DFT results

- AgCuO (Cmcm, #63): GW (G₀W₀@PBE) computed VBM–CBM gap 1.46 eV
- O₃P₂ (Fd3̄m, #227): r²SCAN+D3(BJ) atomic volume 16.5 Å^3/atom; vs lab value: O3P2 (P21/m): volume 16.60 Å³/atom (diffraction)
- α-GeSe, -3% biaxial strain in the (100) plane: rev-vdW-DF2 strain energy E_s 14.89 meV atom⁻¹, average in-plane normal stress (+ tensile, − compressive) -3.555 GPa
- ordered CsSn₀.₅Ge₀.₅Br₁.₅Cl₁.₅ (Pmmm, #47), -1.5% biaxial strain in the (001) plane: GGA-PBEsol atomic volume 32.2 Å^3/atom
- Ru₂Sc (P6₃/mmc, #194): AM05 ΔH_f -0.34 eV/atom
- Cs₂F₂GaH₄Li (C2/m, #12), +2% uniaxial strain along [001], other dimensions held: GGA-PBEsol average nearest-neighbor distance 2.046 Å, shortest center-to-vertex distance in the H coordination polyhedron 1.725 Å, longest H bond length in the first coordination shell 1.725 Å
- BiIO₂Sr (Cmcm, #63): PET-OMAD-S (machine-learned potential) atomic volume 22.5 Å^3/atom; vs lab value: volume 22.80 Å³/atom (diffraction)
- orthorhombic perovskite NaO₃Ta (Pnma, #62), at 8 GPa: GGA-PBEsol static dielectric constant 74.7; vs lab value: NaO3Ta (Pnma) at ambient pressure: static permittivity 113.8 (polycrystal, microwave measurement at 3.52 GHz)
- HfWO5 (Pmn21), +1% biaxial strain in the (100) plane: r²SCAN longest Hf bond length in the first coordination shell 2.116 Å, strain perpendicular to the (100) plane -0.628 %
- LuSi2TaO8 (I-4), +2.4% biaxial strain in the (001) plane: GGA-PBE (remark: doubtful: the k-points may have missed a band edge, or a crossing of bands) CBM effective mass 4.96 m0
- ordered GaSe₀.₅S₀.₅ (P3m1, #156): MACE-MPA-0+D3(BJ) (machine-learned potential) G_Hill 21.89 GPa, VRH Young's modulus 54.52 GPa, stiffness matrix element C11 103.7 GPa, stiffness matrix element C12 32.36 GPa, stiffness matrix element C13 9.33 GPa, stiffness matrix element C33 45.94 GPa
- AlNaSi (P4/nmm, #129), -0.75% uniaxial strain along [001]: GGA-PBEsol atomic volume 20.4 Å^3/atom; vs lab value: unstrained AlNaSi (P4/nmm): volume 21.03 Å³/atom (diffraction)
- Ruddlesden-Popper Ba2SnO4 (I4/mmm), +1.5% biaxial strain in the (110) plane: GGA-PBEsol atomic volume 16.5 Å^3/atom; vs lab value: unstrained Ba2SnO4 (I4/mmm): volume 16.17 Å³/atom (diffraction)
- rock salt CTi (Fm3̄m, #225): GFN1-xTB (tight binding) G_Hill 140.7 GPa, VRH Young's modulus 360.2 GPa, stiffness matrix element C11 463.8 GPa, stiffness matrix element C12 177.5 GPa, stiffness matrix element C44 139.1 GPa, Poisson's ratio from the Hill-averaged bulk and shear moduli 0.280; vs lab value: shear modulus 186 GPa (single crystal, 298 K, carbon-deficient, C/Ti 0.91), Young's modulus 430 GPa (rocksalt), C11 500 GPa (cubic, single crystal, 298 K), C12 113 GPa (cubic, single crystal, 298 K), C44 175 GPa, Poisson's ratio 0.191
- ordered Sn₀.₂₅Ge₀.₇₅Te (Cmmm, #65): GGA-PBEsol atomic volume 28.0 Å^3/atom
- OZn: GW (G₀W₀@PBE) computed VBM–CBM gap 2.04 eV; vs lab value: band gap 3.44 eV (wurtzite, single crystal, 10 K, photoluminescence)